First-principles data

Crystal & Symmetry & Case & lab value & Method & Remark & Result \\
\hline
orthorhombic bismuth phosphate (BiPO$_{4}$) & Cmcm, #63 & - & BiPO4 (monoclinic, P21/c): formation enthalpy = -1173 kJ/mol & MACE-MPA-0 (machine-learned potential) & - & formation energy from the elements -2.14 eV/atom \\
rhombohedral Sr$_{4}$As$_{2}$HBr & R$\bar{3}$m, #166 & - & - & DFT (r2SCAN) & - & lattice parameter along the a axis 4.530 Å; cell length c 40.97 Å; density ρ 3.977 g/cm³; average nearest-neighbor distance 3.087 Å \\
tetragonal Ag$_{5}$Cu$_{4}$ & I4/mmm, #139 & - & - & SG4 & - & density of states within about 0.2 eV of the Fermi energy 0.271 states/eV per atom \\
trigonal Zr$_{2}$O & P$\bar{3}$m1, #164 & - & - & hybrid DFT (HSE06) & without LO-TO splitting & top zone-centre optical mode 419 cm⁻¹ \\
tetragonal GeP & I4mm & - & GeP (C2/m): volume = 20.75 Å³/atom (90 K, diffraction) & DFT (r2SCAN) & - & atomic volume 17.8 Å³ per atom \\
orthorhombic Mo$_{2}$NiRh & Pmm2, #25 & on the lattice of Mo2IrRh & - & DFT (PBEsol) & - & theoretical energy band gap 0.00 eV \\
cubic YPtPdIn & F$\bar{4}$3m, #216 & - & - & DFT (PBEsol) & - & atomic volume 18.8 Å³ per atom \\
tetragonal CoNi$_{2}$ & I4/mmm, #139 & - & - & DFT (r2SCAN) & - & lowest zone-center optical phonon frequency (negative if imaginary) 184.1 cm⁻¹ \\
tetragonal FrInO$_{2}$ & I$\bar{4}$2d, #122 & - & - & hybrid DFT (HSE06) & without LO-TO splitting & top zone-centre optical mode 700 cm⁻¹ \\
wurtzite BeO & P63mc & -1.5% biaxial strain in the (11-20) plane & unstrained BeO (wurtzite, P63mc): band gap = 10.6 eV & hybrid DFT (HSE06) & - & theoretical smallest valence-to-conduction band gap at the same k-point 9.741 eV \\
IrB3 & P-6m2 & - & - & MS-B86bl & - & atomic volume 8.5 Å³ per atom \\
tetragonal KAlSiO$_{4}$ & I$\bar{4}$, #82 & - & KAlSiO4 (kaliophilite): formation enthalpy = -2121.3 kJ/mol (298 K) & SCAN+rVV10 & - & formation energy from the elements -3.10 eV/atom \\